First-principles data

InGa3Sb3As (space group Amm2) by r2SCAN+D3(BJ)-ATM → formation energy from the elements -0.20 eV atom⁻¹
Ti2V3MoN6 (space group P3m1) by r2SCAN (remark: doubtful: it includes the strain energy of another functional's geometry) → formation energy from the elements -1.26 eV atom⁻¹
MnFePt2Ni4 (space group Pmmm) by PBEsol (remark: doubtful: it includes the strain energy of another functional's geometry) → formation energy from the elements -0.18 eV atom⁻¹
PbZn5S3Se3 (space group Cm) by LDA (remark: doubtful: it includes the strain energy of another functional's geometry) → formation energy from the elements -0.63 eV atom⁻¹
Cr4MnO10 (space group C2/m) by PBE+U → formation energy from the elements -1.85 eV atom⁻¹
V2MoCo9 (space group R3m) by PBE → formation energy from the elements -0.13 eV atom⁻¹
FeAsO4 (ferric arsenate) (space group Cmcm) by PBEsol → formation energy from the elements -1.20 eV atom⁻¹; vs observed: FeAsO4 (P21/c): formation enthalpy = -899 kJ/mol (298.15 K, calorimetry)
GaB3SbAs3 (space group Ima2) by r2SCAN (remark: doubtful: it includes the strain energy of another functional's geometry) → formation energy from the elements 0.13 eV atom⁻¹
Hg3Se2Te (space group P3m1) by r2SCAN → formation energy from the elements -0.22 eV atom⁻¹
LaPd2Ge3 (space group P6/mmm) by PBE → formation energy from the elements -0.59 eV atom⁻¹
TlSrLaWO6 (space group F-43m) by PBE → formation energy from the elements -2.45 eV atom⁻¹
Ti2NbCN2 (space group Immm) by PET-MAD-S 1.6 (machine-learned potential) → formation energy from the elements -1.49 eV atom⁻¹
Zn2SiO4 (space group I-42d) by r2SCAN → formation energy from the elements -2.25 eV atom⁻¹; vs observed: Zn2SiO4 (willemite, R-3): formation enthalpy = -1584 kJ/mol, or -2.345 eV/atom (298 K)
La3LuO6 (space group P3m1) by MACE-MPA-0 (machine-learned potential) → formation energy from the elements -3.59 eV atom⁻¹
W2Re2S5Se3 (space group P3m1) by PBE+D3(BJ) → formation energy from the elements -0.52 eV atom⁻¹
Tm3Fe11B4 (space group P6/mmm) by PBE → formation energy from the elements -0.30 eV atom⁻¹